Simulation summary

MACE-MPA-0 (machine-learned potential) run on Ca2ZrHfO6 in R3m finished: max. Γ phonon freq. (computed cell) = 816.1 cm^-1
LDA run on Janus SnSSe in P3m1, ultrathin sheet, thickness 1 layer (remark: doubtful: it includes the strain energy of another functional's geometry) finished: ΔEf = -0.4 eV/atom
PBE+D4 run on monoclinic ordered In0.75Al0.125Ga0.125P in Pm (remark: doubtful: it includes the strain energy of another functional's geometry) finished: enthalpy of mixing ΔH_mix from the R3m end members In3AlP4 and In3GaP4 = 0.466 meV per atom
PBE run on orthorhombic In2ScN3 in Cmc2_1, neutral N vacancy defect (site 1 of 3), periodic cell with 24 atoms (remark: doubtful) finished: net magnetic moment of the simulation cell (spin only) = 0.334 μB, largest local magnetic moment (spin contribution) = 0.023 μB
PBEsol run on trigonal ordered Sc0.5Ga0.5N (11-20) in P3m1, film thickness 10.1 Å finished: ionization energy = 4.4 eV
PBEsol run on rhombohedral lithium nitrate in R-3c finished: a-axis length = 4.689 Å, c-axis length = 14.88 Å; vs observed: a = 4.692, c = 15.215 Å (single crystal, single-crystal X-ray diffraction)
HSE06@PBE run on trigonal ordered In0.5Ga0.5P (11-20) in P3m1, film thickness 4.0 Å finished: computed band gap = 2.6 eV; vs observed: In0.5Ga0.5P (phase not stated): band gap = 1.83 eV (p-type layer in tandem cell)
PET-OMAD-S+D3(BJ) (machine-learned potential) run on aluminum antimonide finished: volume per atom = 28 Å3/atom; vs observed: volume = 28.86 Å³/atom (diffraction)